Simulation summary

* Ga4Pt2MgCa [Amm2]: r²SCAN reflectance (λ = 450 nm) 51 %, reflectance (λ = 550 nm) 59 %, reflectance (λ = 633 nm) 60 %, reflectance (λ = 650 nm) 60 %
* OsRhLi4O6 [C2], 189Os Mössbauer spectrum: r²SCAN Os IS (vs. 189Ir source) -0.12 mm/s
* PtRhHf2 [Pmc21]: r²SCAN Im ε_inter at ħω = 3 eV 17, Im ε_inter at ħω = 5 eV 12
* V3Si2O8 [Pc]: r²SCAN+U mh* (∥ c) 2.3 mₑ
* Al4Ir2NiY [R-3m]: r²SCAN average Bader volume of Y 17.0 Å³, average Bader volume of Ni 14.4 Å³, average Bader volume of Ir 32.2 Å³, average Bader volume of Al 8.2 Å³
* manganese distannide [I4/mcm]: r²SCAN average volume per atom 21.1 Å3/atom [measured: volume 19.94 Å³/atom (157 K, diffraction)]
* Ga3CuSc3Ge2 [P-62m]: r²SCAN Vzz(Sc) 0.94 ×10²¹ V/m², η of the EFG at Sc 0.17, magnitude of e²qQ/h at the Sc site 4.99 MHz, maximum scandium nuclear quadrupole resonance (NQR) frequency 1.07 MHz, Vzz(Cu) -2.29 ×10²¹ V/m², η of the EFG at Cu 0.00
* ZrZn2Si [P4/mmm]: r²SCAN bare conduction-electron plasma energy Ep 5.98 eV, lowest of the three principal unscreened plasma energies 5.35 eV, lowest-energy plasmon 16.17 eV, solar absorptance of an opaque sample 43 %, visible light transmittance of a 10 nm film 22 %, hyperbolic bandwidth 0.00 eV
* FeMoCl6 [P-31c]: r²SCAN+U+rVV10 Neel temperature 60 K, mean-field ordering temperature 156 K, Curie-Weiss temperature θCW -153 K, magnon bandwidth W 26 meV
* AlGa2Y [P4/mmm]: r²SCAN g(EF) 0.40 per eV per atom
* Zn2Ni5Mn2 [C2/m]: r²SCAN average partial charge on manganese by Bader partitioning 0.63 e, average partial charge on nickel by Bader partitioning -0.32 e, average partial charge on zinc by Bader partitioning 0.18 e
* Mn2OF3 [C2/m]: r²SCAN+U Mn 3d projected DOS at the Fermi level (states/eV per Mn atom) 0.20, O 2p projected DOS at the Fermi level (states/eV per O atom) 0.21, F 2p projected DOS at the Fermi level (states/eV per F atom) 0.037